Calculated properties

Measurements on Ta2C (P-3m1) find a volume of 13.77 Å³/atom (293 K, diffraction). When alpha-Ta2C (P-3m1) is calculated with PW91, the mean atomic volume is 14.0 Å³/atom. When CdIn₂GeO₆ (R3) is calculated with PBEsol (remark: doubtful), the harmonic mean of the directional hole effective masses is 2.000 m0. We ran PBE on Li₂SbNbO₆ (R-3) (uniaxial strain ε = -1% along [11-20]) (remark: doubtful: it includes the strain energy of another functional's geometry) and found that its total energy per atom referenced to zero strain is 3.018 meV per atom. We ran SevenNet-l3i5 (machine-learned potential) on FePt₅ (P-3m1) and found that its lowest zone-centre optic mode frequency (negative when imaginary) is 32.97 cm^-1.